Simulation summary

Compound  Space group  System  Method  Mean atomic volume [A^3/atom]  measured
KLuIrO4  I4mm, #107  -  SevenNet-l3i5 (machine-learned potential)  13.3  -
TiReSe3Te  P3m1, #156  at 6 GPa  r2SCAN+rVV10  20.6  -
LaRu2Si2  I4/mmm, #139  -  r2SCAN  17.9  -
TiSO5  Pnma  +0.8% biaxial strain in the (100) plane  PBE  14.3  unstrained TiSO5 (Pnma): volume 12.95 Å³/atom (298 K, diffraction)
MnNiGa2  Fm-3m, #225  -  LDA  11.5  -
In3GaSe2S2  R3m, #160  (0001)-plane biaxial strain: +3%  PBE+D3(BJ)  27.4  -
CsRbO  F-43m, #216  (001)-plane biaxial strain: -0.5%  SevenNet-l3i5 (machine-learned potential)  29.2  -
BaZrPb2Se7  Imma, #74  at 4.5 GPa  PBEsol  27.5  -
HfZrO4  P2_1/c, #14  -  vdW-DF-cx  12.7  -
MnS2  Pa-3, #205  -  MACE-MPA-0 (machine-learned potential)  13.7  -
Zr3Cu4Si2  P-62m, #189  -  PBEsol  15.1  volume 15.55 Å³/atom (diffraction)
Tb2Co14Al3  R-3m  -  PBE  13.0  -
alpha-cristobalite SiO2  -  -  PBEsol  14.8  volume 14.40 Å³/atom (338 K, diffraction)
PbSi5N8  I-4, #82  -  PBEsol  10.7  -
Ti2PdZn  P4/mmm, #123  (001)-plane biaxial strain: -1%  PBEsol  15.0  -
SnScAlO4  R3m, #160  at 4 GPa  PBEsol  11.9  -